First-principles data

Experiment gives B1 Li1 O2 (P21/c) an optical gap of 7.56 eV (vacuum-UV transmission cutoff). We ran HSE06 hybrid DFT on B1 Li1 O2 (I-42d) and found that its computed band gap is 9.18 eV.
We ran HSEsol on Ag7 Pt1 (Fm-3m) (on the lattice of Rh7Pt) and found that its computed band gap is 0.00 eV.
When Ga1 In1 O7 Zn4 (amorphous) is measured, the optical gap is 2.85 eV (298 K, nominal target composition, film Zn content differs, Tauc plot). We ran r2SCAN+D3(BJ) on Ga1 In1 O7 Zn4 (P6_3/mmc) (+2.4% biaxial strain in the (0001) plane) and found that its computed band gap is 1.51 eV.
When Hf1 S1 Se1 (P3m1) (-2.4% biaxial strain in the (0001) plane) is calculated with HSE06+D3(BJ), the computed band gap is 0.36 eV.
We ran HSE06 hybrid DFT on Nb2 W3 Zr1 (P4/mmm) and found that its computed band gap is 0.00 eV.
When Cs1 F6 Hf1 Li1 (P312) is calculated with DFT-LDA, the computed band gap is 6.99 eV.
We ran HSE03 on K3ZnF6 (P-1) (+1.5% biaxial strain in the (001) plane) (remark: doubtful: a missing or small moment may come from starting with too little spin, or none) and found that its computed band gap is 0.00 eV.
When Bi1 Hf2 Na1 O6 (Imm2) (-2% uniaxial strain along [001]) is calculated with HISS+SOC, the computed band gap is 4.37 eV.
Experimentally, unstrained Au2Al (phase not stated) has a band gap of 0 eV (metallic, no gap). We ran HSE06 hybrid DFT on MoSi2-type Au2Al (I4/mmm) (+2% biaxial strain in the (110) plane) and found that its computed band gap is 0.00 eV.
When As6 Bi1 P1 Ru4 (Cm) is calculated with PBEsol+DMFT, the computed band gap is 0.38 eV.
As measured, unstrained RuO2 (P42/mnm) has a band gap of 0 eV (a metal, no gap). We ran HSE06 hybrid DFT on RuO2 (P42/mnm) (+1.5% uniaxial strain along [100], other dimensions held) and found that its computed band gap is 0.00 eV.
We ran r2SCAN+rVV10 on antifluorite Li2Te (Fm-3m) and found that its computed band gap is 2.82 eV.